RhSi (P2₁/c), -0.5% biaxial strain in the (100) plane by DFT (PBE) → V/N 13.5 Å^3/atom [experiment: unstrained RhSi (P21/c): volume 13.04 Å³/atom (diffraction)]
Cu₇LiO₄ (C2/m) by r2SCAN meta-GGA → V/N 12.6 Å^3/atom